| Formula | Symmetry | System | Functional | Remark | Result | experiment |
|---|---|---|---|---|---|---|
| PtSeTe | P-3m1 | - | DFT-PBEsol | - | volume per atom 22 Å³ per atom | - |
| HfSnS4 | P-3m1 | neutral Hf vacancy, 24-atom cell | rev-vdW-DF2 | - | average outward displacement of the defect's nearest neighbors -0.011 Å; maximum host-atom displacement Δr_max 0.063 Å | - |
| WGeSi | I4mm | (110) surface, 9.2 Å film | DFT-PBE | doubtful: it includes the strain energy of another functional's geometry | specific surface energy 1.9 J m⁻² | - |
| AgCu2Sn | P-6m2 | - | PET-OMAD-S (machine-learned potential) | - | volume per atom 17 Å³ per atom | - |
| Pt4O4SeS3 | No. 156 | ultrathin sheet, number of layers: 1 | DFT (LDA) | - | calculated VBM–CBM gap 1.0 eV | - |
| Ag2PdSn | No. 59 | - | DFT (LDA) | - | volume per atom 17 Å³ per atom | - |
| ScTaO4 | No. 30 | - | HSE03 | - | calculated largest E_g near the Fermi energy 4.903 eV; calculated E_gap (HOMO-LUMO) 4.903 eV | - |
| ordered Ge0.75Si0.25 | No. 166 | Bi_Ge (site 2 of 3), biaxially strained by +1% in the (0001) plane ({111} in cubic notation), substituted fraction 1/24 | DFT-PBE | - | lattice parameter along the a axis 4.057 Å; c 39.69 Å; mean distance between the dopant and its 4 nearest neighbours 2.721 Å; atomic volume change ΔΩ/Ω_0 1.427 % | - |
| AuMg | R-3m | - | SevenNet-l3i5 (machine-learned potential) | - | volume per atom 18 Å³ per atom | AuMg (Pm-3m): volume = 17.31 Å³/atom (diffraction) |
| Zr2TiS3Se3 | No. 146 | - | PET-OMAD-S+D3(BJ) (machine-learned potential) | without LO-TO splitting | maximum zone-center phonon frequency (no LO-TO splitting) 338 1/cm | - |
| rock-salt InN | No. 225 | (110) slab, t_film = 11.5 Å | PET-MAD-S 1.6 (machine-learned potential) | - | specific surface energy 1.8 J m⁻² | - |
| Si2CGe | P3m1 | Al substituting for Si (4-fold site), 1 in 18 | DFT-PBEsol | - | energy of substitution -0.2 eV | - |
| ordered PbTe0.25S0.5Se0.25 | No. 47 | - | DFT-r2SCAN | doubtful | CBM effective mass 0.18 m0 | - |
| SrPdPt | No. 74 | - | DFT-r2SCAN | - | volume per atom 20 Å³ per atom | - |
| Sn3Se5S | R3 | sheet, 1 layer | PBE+D3(BJ) | - | formation energy per atom -0.3 eV atom⁻¹ | - |
| CaCl2 | No. 225 | (110) slab, t_film = 9.4 Å | DFT-PBEsol | - | average nearest-neighbor distance 2.729 Å; separation of the film's two opposite outermost atomic planes 7.254 Å; minimum nearest-neighbour distance 2.679 Å | - |
| SnO | No. 31 | ultrathin sheet, number of layers: 1 | PBE+D3(BJ) | - | calculated min. direct gap 2.839 eV | bulk SnO (P4/nmm): smallest direct gap = 2.5 eV |
| ordered Ba0.5Ca0.5Hf0.5Zr0.5O3 | No. 82 | - | DFT (LDA) | doubtful: it includes the strain energy of another functional's geometry | E_mix (ref. BaCaZr2O6 and BaCaHf2O6, both I-42m) 0.149 meV atom⁻¹ | - |
| ordered Mg0.5Zn0.5Te | No. 160 | (11-20) slab, t_film = 4.4 Å | PW91 | - | EA 3.1 eV | - |
| KIn2Ga2 | No. 139 | neutral K_In, 25-atom supercell, referenced to the pure elements | PET-MAD-S 1.6 (machine-learned potential) | - | formation energy E_f 1.1 eV | - |
| ordered Si1.5Ge0.5C | No. 119 | (100) slab, t_film = 8.2 Å | PBE+D3(BJ) | - | electronic DOS in a window of about ±0.2 eV centered on the Fermi energy 0.187 states/eV per atom | - |
| YAlO3 | R32 | neutral Y vacancy, 40-atom cell, from the pure elements | DFT-r2SCAN | - | formation energy E_f 11.4 eV | - |
| In2CO | No. 156 | (11-20) slab, t_film = 5.6 Å | DFT-r2SCAN | doubtful | work function 4.8 eV | - |
| NbWS2Se2 | No. 8 | ultrathin sheet, 2-layer-thick film | PBE+D3(BJ) | - | cleaving energy 0.7 J m⁻² | - |
| CuAl6 | No. 12 | (100) slab, t_film = 13.3 Å | PET-OMAD-S (machine-learned potential) | - | specific surface energy 1.1 J m⁻² | - |
| vulcanite (CuTe) | - | - | PBE+D3(BJ) | - | lattice parameter along the a axis 3.121 Å; b-axis lattice constant 3.980 Å; c 6.823 Å; density ρ 7.489 g/cm3; average nearest-neighbor distance 2.598 Å; mean interlayer d-spacing 6.823 Å | a = 3.1, b = 4.02, c = 6.86 Å (diffraction, on the paper's own axes), density = 7.09 g/cm³ (orthorhombic, 298 K) |
| phenacite-type Ge3N4 | - | - | DFT-PBEsol | - | volume per atom 13 Å³ per atom | - |
| Sn2PbGe3Si4 | No. 6 | - | TPSS | - | calculated VBM–CBM gap 0.0 eV | - |
| body-centered tetragonal In | - | (001) slab, t_film = 6.9 Å | PW91 | - | work function 4.1 eV | In (I4/mmm): work function = 4.06 eV (photoemission) |
| HfZr3CN3 | No. 160 | neutral H_i, 32-atom supercell, referenced to the pure elements | PET-OMAD-S (machine-learned potential) | - | formation energy E_f 1.1 eV | - |
| Bh CoPt | - | (11-20) slab, t_film = 9.4 Å | DFT (LDA) | - | work function 5.2 eV | - |
| monoclinic LiYO2 | - | - | DFT-PBE | - | lattice parameter along the a axis 6.248 Å; b-axis lattice constant 6.130 Å; c 6.347 Å | a = 6.116, b = 6.189, c = 6.197 Å (structure determination, on the paper's own axes) |